compound & space group & method & result & experiment \\
\hline
LiCuCO₃ & Ibca & hybrid DFT (HSE06) & theoretical electronic band gap 4.2 eV & - \\
Tl2AgCuI4 & I-42m & r2SCAN+rVV10 & occupied Cu 3d band centre relative to the VBM -0.83 eV; 5p orbital population per I atom (occupied states) 5.3; occupied I 5p band centre relative to the VBM -2.57 eV & - \\
ZnBe₂F₆ & C2/c & DFT (r2SCAN) & atomic volume 11 A^3/atom & - \\
Li3Si9B36C & R3m & DFT (r2SCAN) & Si-3p N(E_F) per eV per Si atom 0.59; B-2p N(E_F) per eV per B atom 0.19; C-2p N(E_F) per eV per C atom 0.39 & - \\
La₃RhPd₂InSn₂ & Amm2 & DFT (r2SCAN) & wavelength at the reflectance minimum 410 nm; dip reflectivity R_dip 43 % & - \\
Ca₂AuZn₆ & P3̄m1 & DFT (r2SCAN) & average Bader charge of Ca 1.37 e; average Bader charge of Au -1.35 e; average Bader charge of Zn -0.23 e & - \\
KNp₃O₉ & Pm & DFT (r2SCAN) & enthalpy of formation -3.0 eV/atom & - \\
Na3Ti2VTe6 & C2/m & r2SCAN+rVV10 & 5p orbital population per Te atom (occupied states) 4.8; occupied Te 5p band centre relative to the VBM -2.80 eV & - \\
UTeO₅ & Pbcm & r2SCAN+rVV10 & atomic volume 14 A^3/atom & volume = 15.30 Å³/atom (diffraction) \\
HfAu₄Zn & C2/m & DFT (r2SCAN) & shear modulus 39.4 GPa; Young's modulus E 108 GPa; ν 0.38; mass per unit volume 16.4 g/cm³; B 146 GPa; universal elastic anisotropy index 2.3 & - \\
NaRuP2O7 & C2 & DFT (r2SCAN) & hole mass 5° off the c-axis 1.9 m0; m_h* (∥ b) 4.7 m0; effective mass of holes at 5° to the bc-plane normal 6.2 m0 & - \\
MnNi₅Sb & P4/mmm & DFT (r2SCAN) & Mn local moment 3.60 μB; Sb local moment -0.04 μB & - \\
Y₄Cu₂AgAl & R3̄m & DFT (r2SCAN) & enthalpy of formation -0.3 eV/atom & - \\
C₁₂H₁₆N₂O₄ & P1̄ & r2SCAN+rVV10 & mean atoms-in-molecules (AIM) basin volume for C 8.7 Å3; mean atoms-in-molecules (AIM) basin volume for H 6.2 Å3; mean atoms-in-molecules (AIM) basin volume for O 15.0 Å3; mean atoms-in-molecules (AIM) basin volume for N 10.4 Å3 & - \\
CuOsBr₆ & C2/m & r2SCAN+U+rVV10 & energy above the convex hull 19 meV per atom; mass per unit volume 5.65 g/cm³; energy of formation including the spin-orbit interaction -0.291 eV/atom & - \\
ScRh₄Ge₂ & Pnma & DFT (r2SCAN) & Fermi-level density of states 0.40 per eV per atom & - \\